First-principles data

| Formula | Space group | System | Theory | Remark | Effective mass of electrons [mₑ] | experiment |
|---|---|---|---|---|---|---|
| TiSiO$_{4}$ | Pmma | - | DFT (PBEsol) | doubtful | 1.30 | - |
| wurtzite ZnS | - | - | AM05 | - | 0.18 | electron mass = 0.28 m_e (experimental value quoted from Madelung's 1992 compilation) |
| PtRb$_{2}$C$_{2}$ | P$\bar{3}$m1 | - | DFT (PBEsol) | - | 0.29 | - |
| Mo$_{2}$W$_{2}$S$_{3}$Se$_{5}$ | Cm | +1% biaxial strain in the (100) plane | r²SCAN+D3(BJ) | - | 0.56 | - |